At the MACE-MPA-0 (machine-learned potential) level, monoclinic Zr4PtZn (space group C2/m) (remark: without LO-TO splitting) shows an ω_max(Γ) of 209 cm-1.
At the GGA-PBEsol level, the (0 1 0) surface plane of orthorhombic PdSeS (space group P212121) (film 8.6 angstroms in thickness) shows a CBM depth below vacuum of 4.69 eV.
According to MACE-MPA-0 (machine-learned potential), Cr substituting for Co in Co (space group Fm-3m) (1 in 27) has a substitutional energy of 0.48 eV.
According to GGA-PBE, a neutral Hf vacancy (site 1 of 2) in trigonal ordered Hf0.75Zr0.25Se2 (space group P-3m1) (36-atom supercell, elemental reference states) (remark: doubtful: it includes the strain energy of another functional's geometry) has a defect formation enthalpy ΔH_f of 7.03 eV.
According to GGA-PBE, Cu substituting for Mg (site 1 of 2) in Mg2TiGeO6 (space group R3) (1 in 8) has a net μ_spin per cell of 1 Bohr magnetons and a max. atomic spin moment m_s of 0.585 Bohr magnetons.
At the GGA-PBEsol level, a neutral La vacancy in hexagonal LaCl3 (space group P63/m) (periodic cell with 24 atoms) shows a computed largest gap near E_F of 3.662 eV and a computed energy gap between occupied and unoccupied states of 0.000 eV. Experiment gives undoped LaCl3 (P63/m) a band gap of 7.0 eV.
At the r²SCAN level, orthorhombic SrAl2S4 (space group Cccm) shows a computed energy gap of 4.41 eV.
At the LDA level, Ir3RuSe8 (space group R-3) (remark: doubtful: it includes the strain energy of another functional's geometry) shows a formation enthalpy of -0.36 eV per atom.
At the GGA-PBEsol level, neutral antisite Sn on the Si sublattice (site 7 of 7) in monoclinic SnSi7C6Ge2 (space group Pm) (periodic cell with 32 atoms) shows an electronic density of states near the Fermi level (within about 0.4 eV) of 0.120 states/eV per atom.
At the LDA level, tetragonal ordered ZnS0.8Te0.2 (space group I-4m2) shows a computed energy gap of 1.05 eV.
At the HSE06@PBE level, the (1 1 0) surface plane of zinc blende ZnS (film 3.8 angstroms in thickness) shows a computed min. direct gap of 4.000 eV. Experiment gives bulk ZnS (β, F-43m) a band gap of 3.6 eV (0 K).
According to rev-vdW-DF2, neutral antisite Se on the S sublattice in hexagonal WSSe (space group P-6m2) (24-atom supercell, elemental reference states) has a defect formation enthalpy ΔH_f of 0.58 eV.
According to WC, a neutral N vacancy (next to 2 Hf and 4 Ti) in orthorhombic HfTiN (space group Cmmm) (24-atom supercell, elemental reference states) (remark: doubtful: it includes the strain energy of another functional's geometry) has a defect formation enthalpy ΔH_f of 4.89 eV.
At the GGA-PBE level, TiWAl4 (space group Amm2) shows a B_0 of 131 GPa.
At the GGA-PBE level, the (10-11) surface of α-Ga2O3 (space group R-3c) (8.3 Å film) shows a CBM depth below vacuum of 5.31 eV. When Ga2O3 (β) is measured, the electron affinity is 4 eV (bulk).
At the GGA-PBE level, the (1 0 1) surface plane of tetragonal LaCo2Ge2 (space group I4/mmm) (film 3.8 angstroms in thickness) shows an electronic density of states near the Fermi level (within about 0.2 eV) of 0.472 states/eV per atom.